When the (111) surface of cubic Co3 Mn1 (Pm-3m, No. 221) (5.9 Å thick film) is calculated with PBE (remark: doubtful), the calculated Eg is 0.0 eV. When the (110) surface of orthorhombic Bi1 I4 Li1 (Imma, No. 74) (9.4 Å thick film) is calculated with PBE, the calculated Eg is 1.8 eV. We ran PBE0@PBE on a sheet of BiSbTe3 (P2/m) (1 layer) and found that its calculated Eg is 1.8 eV. We ran r²SCAN on tetragonal Co2 Mo2 Ni1 (I4/mmm, No. 139) and found that its calculated Eg is 0.0 eV. When L10 NiMn (P4/mmm, No. 123) is calculated with r²SCAN, the calculated Eg is 0.0 eV. In the lab, NiMn (L1_0, P4/mmm) shows a band gap of 0 eV (a metal, no gap). When rhombohedral As3 Sb1 Sc4 Se8 Te4 (R3m, No. 160) is calculated with PBE, the calculated Eg is 0.4 eV. We ran MS2 on the (001) surface of Al (8.0 Å thick film) and found that its calculated Eg is 0.0 eV. Measurements on bulk Al (Fm-3m) find a band gap of 0 eV (a metal, no gap). We ran LDA on a (110) film of RuFe (about 8 Å thick, with Ni for the outermost Ru) and found that its calculated Eg is 0.0 eV. When tetragonal Ba1 Cd1 F1 P1 (P4/nmm, No. 129) is calculated with HSE06, the calculated Eg is 1.9 eV. When the (010) surface of orthorhombic Al1 Ge1 Na3 Se1 (Ima2, No. 46) (6.9 Å thick film) is calculated with RPBE+D3, the calculated Eg is 0.6 eV. When a 2D sheet of hexagonal B1 N1 (P-6m2, No. 187) (1 layer thick) is calculated with AM05, the calculated Eg is 4.5 eV. As measured, B1 N1 (P-6m2) has an optical gap of 5.83 eV (film, 1 layer, UV-vis absorption). We ran HSE06@PBE on the (100) surface of orthorhombic Ge2 O8 Si1 Zr1 (Cmmm, No. 65) (9.3 Å thick film) and found that its calculated Eg is 2.7 eV. When monoclinic Mo1 S6 Te2 W3 (Pm, No. 6) is calculated with GW (G₀W₀@PBE), the calculated Eg is 1.0 eV. When a (001) film of LiZn (about 7 Å thick, with Mg for the outermost Li) is calculated with PBE, the calculated Eg is 0.0 eV. We ran GW (G₀W₀@PBEsol) on vacancy-ordered double perovskite Rb2PdCl6 and found that its calculated Eg is 3.3 eV. When orthorhombic Al2 As3 Ga3 P2 (Imm2, No. 44) is calculated with r²SCAN+D3(BJ), the calculated Eg is 1.8 eV.